First-principles data

crystal  symmetry  system  theory  computed E_gap [eV]  observed
NaRb2N  C2, monoclinic  -  WC  0.00  -
FeNi2Te4  C2/m, monoclinic  under biaxial strain of +3% in the (001) plane, other dimensions fixed  DFT-r2SCAN  0.00  -
Hg2GeTe4  I-4  +3.38% shear strain between [001] and [100]  DFT-HSE06  0.79  unstrained Hg2GeTe4 (I-4): band gap = 0.4 eV (polycrystal, Goldsmid-Sharp estimate from the measured Seebeck maximum)
LiCuIn2Te4  I-42m, tetragonal  -  B3LYP  1.32  -
SnBiF5  C2/c, monoclinic  -  LC-ωPBE  8.92  -
Ba4Sr2Te5S  Cm  -  DFT-HSE06  2.33  -
CdIn2SnN4  I-42m, tetragonal  with the lattice vectors of CdIn2GeN4  DFT-HSE06  0.79  -
Ga2Al2N3P  P3m1, trigonal  at p = 5 GPa  r2SCAN-L  0.00  -